| formula | space group | system | method | average volume per atom [Å3/atom] | observed |
|---|---|---|---|---|---|
| SrIrGe3 | I4mm | - | r2SCAN meta-GGA | 20.3 | - |
| TaFeB | P-62m | - | r2SCAN meta-GGA | 11.0 | - |
| La2NiO4 | I4/mmm | spin-paired calculation | r2SCAN meta-GGA | 14.1 | La2NiO4 (I4/mmm): volume = 13.52 Å³/atom (diffraction) |
| Pb2HfF8 | C2/m | - | r2SCAN meta-GGA | 16.9 | - |